Computed values

Task: estimate the r²SCAN result for GeSi3 [C2/m] (at 2 GPa).
Answer: V/N 20.3 Å^3/atom

Task: estimate the BLYP result for monoclinic ordered W0.25Mo0.75 [P2/m, monoclinic] (ε_biax = -3% in the (001) plane).
Answer: calculated energy gap 0.00 eV

Task: estimate the GLLB-SC result for Ruddlesden-Popper Sr2TiO4 [I4/mmm] (at 6 GPa) (remark: doubtful).
Answer: CBM effective mass 0.75 mₑ

Task: estimate the GGA-PBEsol result for cubic BaGd [Pm-3m, cubic].
Answer: average Fermi velocity 1.760 10⁵ m/s and largest single-site spin moment (m_max) 7.119 Bohr magnetons

Task: estimate the DFT-LDA result for luzonite-type In3GaAs4 [P-43m] (-3% uniaxial strain along [110]).
Answer: V/N 25.7 Å^3/atom

Task: estimate the r2SCAN+rVV10 result for trigonal Pb3ZrTi2O9 [P-3m1, trigonal].
Answer: calculated lowest direct band-gap energy E_dir 2.574 eV

Q: What does PBE+D3(BJ) give for tetragonal hafnium disulfide [I-42d, tetragonal]?
A: The V/N is 27.2 Å^3/atom.

Task: estimate the r²SCAN result for orthorhombic VW3 [Cmmm, orthorhombic] (ε_biax = +1.6% in the (010) plane).
Answer: a 3.177 angstrom, b lattice parameter 4.396 angstrom, c-axis length 8.890 angstrom, ρ_calc 16.11 g/cm³, avg. NN distance r_NN 2.695 angstrom and min. W–1NN distance 2.689 angstrom

Q: What does MACE-MPA-0+D3(BJ) (machine-learned potential) give for trigonal GaScO3 [P3m1, trigonal]?
A: The wavenumber of the lowest-lying optical phonon at the Brillouin zone centre (negative if imaginary) is 96.14 cm^-1.

Q: What does HSEsol give for CaFe2S4 [I41/amd] (at 6 GPa)?
A: The magnetic moment is 0.00 μ_B/atom.

Q: What does MACE-MPA-0+D3(BJ) (machine-learned potential) give for hexagonal Cs2Zn3N2O [P6/mmm, hexagonal]?
A: The elastic stiffness constant C11 is 48.12 GPa, the elastic stiffness constant C12 is 69.37 GPa, the elastic stiffness constant C13 is 0.65 GPa, the elastic stiffness constant C33 is 44.69 GPa and the elastic stiffness constant C44 is -6.09 GPa.

Q: What does GGA-PBEsol give for Ga2Al2SnO8 [C2/m]?
A: The calculated lowest direct band-gap energy E_dir is 2.912 eV.

Task: estimate the GGA-PBEsol result for rhombohedral InScO3 [R3m, rhombohedral].
Answer: bulk modulus B_0 165 GPa

Q: What does DFT-LDA give for rhombohedral In2GeS [R3m, rhombohedral]?
A: The electronic DOS in a window of about ±0.2 eV centered on the Fermi energy is 0.212 states/eV per atom and the average Fermi velocity is 3.935 10⁵ m/s.

Q: What does SevenNet-l3i5 (machine-learned potential) give for ZrPbSi2Ge4 [Pm] (remark: doubtful: it relaxed to a cell whose proportions differ from the given one's by over 8%)?
A: The isotropic shear modulus μ (Hill approximation) is 16.60 GPa, the Hill Young's modulus E_H is 45.02 GPa, the Poisson's ratio ν_H in the Hill approximation is 0.356, the aggregate compressional wave velocity V_P is 3.588 km s⁻¹, the v_t (polycrystal) is 1.695 km s⁻¹ and the Debye temperature from elastic constants is 199.2 K.

Task: estimate the CHGNet 0.3.0 (machine-learned potential) result for monoclinic ordered Ga0.5Al0.5N [Cm, monoclinic] (ε_biax = -3.6% in the (100) plane).
Answer: V/N 10.7 Å^3/atom

Task: estimate the GGA-PBE result for monoclinic Zn2GaSc3O8 [Cm, monoclinic].
Answer: CBM effective mass 0.40 mₑ

Q: What does HSE06@PBE give for an ultrathin sheet of ordered In0.75Ga0.25Se (under an in-plane biaxial strain of +4%)?
A: The calculated lowest direct band-gap energy E_dir is 1.755 eV.

Q: What does DFT-LDA give for cubic ScHF [F-43m, cubic]?
A: The V/N is 10.1 Å^3/atom.

Q: What does PET-MAD-S 1.6 (machine-learned potential) give for LaPd2Si2 [I4/mmm]?
A: The wavenumber of the lowest-lying optical phonon at the Brillouin zone centre (negative if imaginary) is 101.8 cm^-1.

Q: What does r2SCANh give for CsNiI3 [P63/mmc]?
A: The magnetic moment is 0.00 μ_B/atom.

Task: estimate the GGA-PBE result for orthorhombic lithium thioindate [Pmmm, orthorhombic].
Answer: harmonic average of the effective mass of holes over crystal directions 0.543 mₑ

Q: What does GGA-PBEsol give for cubic perovskite strontium stannate?
A: The CBM effective mass is 0.19 mₑ.

Q: What does SevenNet-l3i5 (machine-learned potential) give for orthorhombic lithium gallate [Cmmm, orthorhombic]?
A: The formation energy from the elements is -1.99 eV/atom.

Q: What does GGA-PBEsol give for orthorhombic CuAl4 [Ccce, orthorhombic] (cell parameters taken from PtAl4)?
A: The avg. NN distance r_NN is 2.505 angstrom and the mean Cu-site bond distance (CN = 8) is 2.519 angstrom.

Task: estimate the GGA-PBEsol result for rhombohedral Ga5Al2SbAs6 [R3m, rhombohedral] (at 2 GPa).
Answer: ΔV/V -2.797 %

Q: What does GGA-PBEsol give for orthorhombic CoPd3B2 [Fmm2, orthorhombic] (remark: doubtful: it includes the strain energy of another functional's geometry)?
A: The formation energy from the elements is -0.09 eV/atom.

Q: What does MACE-MPA-0 (machine-learned potential) give for tetragonal tungsten disilicide (-3% axial strain along [100] at fixed cross-section) (remark: without LO-TO splitting)?
A: The ω_max(Γ) is 427 cm^-1.
As measured, WSi2 (I4/mmm) has a highest zone-centre phonon of 450 cm⁻¹ (film, Raman scattering).

Q: What does GGA-PBEsol give for an ultrathin sheet of SnGeSSe?
A: The a is 3.936 angstrom, the b lattice parameter is 4.318 angstrom, the avg. NN distance r_NN is 2.538 angstrom and the vertical distance between the top and bottom atoms is 2.637 angstrom.

Task: estimate the SCAN result for rhombohedral InGa2AlO6 [R3, rhombohedral].
Answer: CBM effective mass 0.26 mₑ

Q: What does r²SCAN give for Pb2LaNbO6 [Fm-3m] (remark: doubtful: it includes the strain energy of another functional's geometry)?
A: The formation energy from the elements is -2.28 eV/atom.

Task: estimate the GGA-PBE result for Fe3CoMnNi [P4mm] (remark: doubtful).
Answer: electronic DOS in a window of about ±0.2 eV centered on the Fermi energy 1.058 states/eV per atom, spin polarization near the Fermi level -8.94 % and largest single-site spin moment (m_max) 2.434 Bohr magnetons